Na2Ca2IrO6 (C2/m)
functional: r²SCAN shifted to the HSE06 gap
theoretical E_onset − E_g: 0.03 eV
photon energy hν at the 10 per micron onset of direct absorption: 2.45 eV
α at 589 nm (direct transitions only): 0.00 per μm
ideal solar conversion efficiency of a 0.5 micron thick PV cell without phonon-assisted absorption: 12.2 %

MnFe2Ge3 (Cmmm)
functional: DFT (r2SCAN)
shear modulus G: 72.0 GPa
Young's modulus E: 176 GPa
Poisson's ratio: 0.22
crystallographic density D_x: 7.23 g/cc
bulk modulus under hydrostatic loading: 106 GPa
A_U: 0.38

ScTaRu2 (Fm-3m), 99Ru nuclear gamma resonance (NGR) spectrum
functional: DFT (r2SCAN)
isomeric shift of ruthenium referred to Ru metal: -0.05 mm/s
Ru quadrupole coupling constant: 0.00 mm/s

CePtSn (P-62m)
functional: DFT (r2SCAN)
m(Ce): 0.99 μ_B
experimental value: CePtSn (Pnma): ordered moment = 0.84 μB (for Ce, the root mean square of a modulated moment, at 2 K, by neutron diffraction, on a single crystal)